Computed values

formula & symmetry & system & theory & volume [Å³/atom] & expt. \\
\hline
tetragonal Pb$_{3}$Ti$_{2}$O$_{7}$ & I4/mmm & - & DFT-PBE & 13.8 & - \\
tetragonal KAg$_{2}$SbS$_{4}$ & I-42m & - & DFT-PBE & 26.6 & volume = 25.01 Å³/atom (diffraction) \\
orthorhombic Sr$_{2}$PtO$_{2}$S$_{2}$ & Imm2 & +1% uniaxial strain along [001] & DFT-PBE & 19.3 & - \\
tetragonal Sc$_{2}$TaNbO$_{8}$ & I-4 & -2% biaxial strain in the (001) plane & DFT-r2SCAN & 10.6 & - \\